Simulation summary

Calculations on B20 RuGe (P213) (+2% strain applied along the [111] axis) with LDA (remark: doubtful: the gap is so narrow that the bands may be crossed or inverted) yield a calculated direct gap Eg,dir of 0.188 eV. In the lab, unstrained RuGe (B20 cubic, P213) shows a band gap of 0.15 eV (ceramic, electrical resistivity).
Calculations on triclinic WMo2 (P-1) (+1.5% (010) biaxial strain) with MVS yield a calculated bandgap energy of 0.0 eV.
Calculations on Nb5Co (P4/mmm) with r²SCAN+rVV10 yield a density of states N(E) averaged over approximately EF ± 0.4 eV of 1.053 states/eV per atom.
With BLYP+D3(BJ)+SOC, we obtain for rhombohedral ordered Sb0.5As0.5Bi3 (R3m) (remark: without LO-TO splitting) a top zone-centre optical mode of 148 1/cm.
With PBEsol, we obtain for cubic TiAuAl (F-43m) (remark: doubtful) a static εr of 29.
Calculations on tetragonal ScPd2Cu (I4/mmm) with optB88-vdW yield a calculated bandgap energy of 0.0 eV.
Calculations on trigonal ordered W0.5Mo0.5S1.75Se0.25 (P3m1) with PET-OMAD-S+D3(BJ) (machine-learned potential) yield a V/N of 17 Å³ per atom.
With PET-OMat-S (machine-learned potential), we obtain for AuAg2Zn (I-4m2) a lowest zone-center optical phonon frequency (negative if imaginary) of 68.38 1/cm.